Computed values

[r2SCAN+rVV10] Hf₂TaNbN₄ (No. 156): volume = 11.1 Å³ per atom
[vdW-DF3-opt1] rocksalt TlBr: computed band gap = 1.88 eV [experimental value: TlBr (CsCl type, Pm-3m): band gap = 2.68 eV]
[r²SCAN] Pb₂Ge₂STe₃ (No. 160), (0001)-plane biaxial strain: +3.6% (remark: without LO-TO splitting): highest optical phonon frequency at Γ = 189 cm⁻¹
[TPSSh] ZnAl2O4 spinel (Fd-3m), -0.75% uniaxial strain along [110]: computed band gap = 5.19 eV
[r2SCAN+D3(BJ)-ATM] Mg2GeSiN4 (I-4): volume = 11.0 Å³ per atom
[HSE06] Cs₂Zn₃Zr₂S₈ (No. 2): computed direct gap E_g,dir = 2.915 eV
[r²SCAN] Mg₂ZnO₃ (No. 71), shear strain of +2.4% between the [010] and [100] directions: average nearest-neighbor distance ⟨d_NN⟩ = 2.096 Å, minimum first-shell distance around O = 2.090 Å, first-shell O bond distance (max.) = 2.141 Å
[PBEsol+D3(BJ)] wurtzite ZnTe (P63mc), +3% biaxial strain in the (11-20) plane: strain energy = 13.89 meV/atom, ⟨σ_∥⟩ (tension positive) = 2.682 GPa
[MACE-MPA-0 (machine-learned potential)] Hf₂Au₃Cu (No. 99): elastic stiffness c44 = 45.52 GPa, Hill-averaged Poisson ratio = 0.422
[GGA-PBEsol] YPd₅Ga (No. 123): density of states within about 0.2 eV of the Fermi energy = 0.393 states/eV per atom, Hill-averaged shear modulus G_H = 49.72 GPa, isotropic Young's modulus in the Voigt–Reuss–Hill (VRH) scheme = 134.1 GPa, elastic stiffness c11 = 193.4 GPa, elastic stiffness c12 = 121.9 GPa, elastic stiffness c13 = 126.6 GPa
[MS2] TiRu2Al (R-3m), on the lattice of MnRu2Al: density of states within about 0.4 eV of the Fermi energy = 0.765 states/eV per atom
[GGA-PBEsol] MoCo₄ (No. 87): incompressibility = 250 GPa
[PBEsol on HSE06 bands + spin-orbit coupling] ordered Ge₀.₁₂₅Si₀.₈₇₅ (No. 6): orientation-averaged electron mobility at 300 K = 1394 cm² V⁻¹ s⁻¹, isotropically averaged hole mobility (T = 300 K) = 1995 cm² V⁻¹ s⁻¹
[OFR2] MoSSe (No. 8), (100)-plane biaxial strain: +1.5%: computed direct gap E_g,dir = 1.250 eV
[SevenNet-0 (machine-learned potential)] CoCuPd8 (Cmmm), at 9 GPa: lowest optical phonon frequency at Γ (imaginary shown as negative) = 87.33 cm⁻¹
[MACE-MPA-0 (machine-learned potential)] Ba2AgCuBi2 (P-6m2): ΔE_f = -0.59 eV per atom
[GGA-PBEsol] NaMnSb (P4/nmm): net magnetization = 0.00 μB/atom
[GGA-PBEsol] CsNaS2 (Imm2) (remark: doubtful: two programs disagree under PBEsol): hole effective mass (harmonic mean over directions) = 1.972 m₀
[r²SCAN] BaWO₄ (No. 141): density = 5.514 g/cm^3, average nearest-neighbor distance ⟨d_NN⟩ = 1.941 Å, a = 8.032 Å, c = 7.192 Å, shortest W–X distance (X any atom) = 1.790 Å [experimental value: BaWO4 (tetragonal, I41/a): density = 6.4 g/cm³]
[HSE06] rutile GeO₂, shear strain of +1.8% between the [001] and [100] directions: computed band gap = 3.82 eV [experimental value: unstrained GeO2 (rutile, P42/mnm): band gap = 4.6 eV (single crystal, spectroscopic ellipsometry)]
[r²SCAN] SnSi₄Ge₂C₃ (No. 8): average distance from Ge to its 4 nearest neighbors = 2.343 Å, average distance from C to its 4 nearest neighbors = 2.033 Å
[r²SCAN] Ta5Fe (P4/mmm), -2.4% biaxial strain in the (100) plane: density of states within about 0.2 eV of the Fermi energy = 0.899 states/eV per atom, spin polarization ratio near the Fermi energy = 6.11 %, largest local spin magnetic moment μ_spin = 1.675 μB, strain energy = 15.66 meV/atom, ⟨σ_∥⟩ (tension positive) = -6.025 GPa
[GGA-PBEsol] Ta₃AgAu₂ (No. 12): density of states within about 0.4 eV of the Fermi energy = 0.789 states/eV per atom, Hill-averaged shear modulus G_H = 75.96 GPa, isotropic Young's modulus in the Voigt–Reuss–Hill (VRH) scheme = 202.9 GPa, maximum zone-centre phonon frequency ω_max of the modelled cell = 170.9 cm⁻¹, mixing energy relative to TaAu and TaAg in the P4/mmm structure = -12.31 meV/atom, Hill-averaged Poisson ratio = 0.336
[SG4] Hf₂SiO (No. 194), (0001)-plane biaxial strain: +1.5% (remark: doubtful): density of states within about 0.2 eV of the Fermi energy = 0.311 states/eV per atom